Calculated properties

Q: What does hybrid DFT (HSE06) give for beta-tellurium trioxide?
A: The computed bandgap energy is 2.9 eV.
As measured, it has a band gap of 3.25 eV (VF3-type rhombohedral (phase I, beta-TeO3), powder).

Task: estimate the r2SCAN0 result for ZnSc2GeO6 in P-3m1.
Answer: computed bandgap energy 1.0 eV

Q: What does DFT (r2SCAN) give for ordered Na0.5Li0.5CoO2 in R-3m, #166 (2/2 superlattice)?
A: The computed bandgap energy is 1.8 eV.

Q: What does DFT (r2SCAN) give for Ge1 Hf2 Te3 in P-3m1, #164?
A: The computed bandgap energy is 0.0 eV.

Task: estimate the SCAN result for Os1 Ta2 in P-3m1, #164.
Answer: computed bandgap energy 0.0 eV

Task: estimate the hybrid DFT (HSE06) result for Au2ZnSiSe2S2 in C2 (remark: doubtful: it relaxed to a cell whose proportions differ from the given one's by over 8%).
Answer: computed bandgap energy 2.5 eV

Task: estimate the BEEF-vdW result for Al3 In2 Ti3 in Amm2, #38 (in the Mg3Ti3In2 lattice).
Answer: computed bandgap energy 0.0 eV

Task: estimate the DD-RSH-CAM+SOC result for Ag2 Cd1 S2 Se2 Si1 in Fmm2, #42.
Answer: computed bandgap energy 1.9 eV

Q: What does hybrid DFT (HSE06) give for Hf2 O1 Si1 in P63/mmc, #194?
A: The computed bandgap energy is 0.0 eV.

Task: estimate the HISS result for In1 Mg1 Pt2 in Pmm2, #25.
Answer: computed bandgap energy 0.0 eV

Task: estimate the DFT (r2SCAN) result for rhombohedral aluminum carbide in R-3m, #166.
Answer: computed bandgap energy 1.7 eV
Measurements on Al4C3 (R-3m) find a band gap of 3.0 eV (approximate value).

Task: estimate the hybrid DFT (HSE06) result for K3F2Br in Immm.
Answer: computed bandgap energy 5.8 eV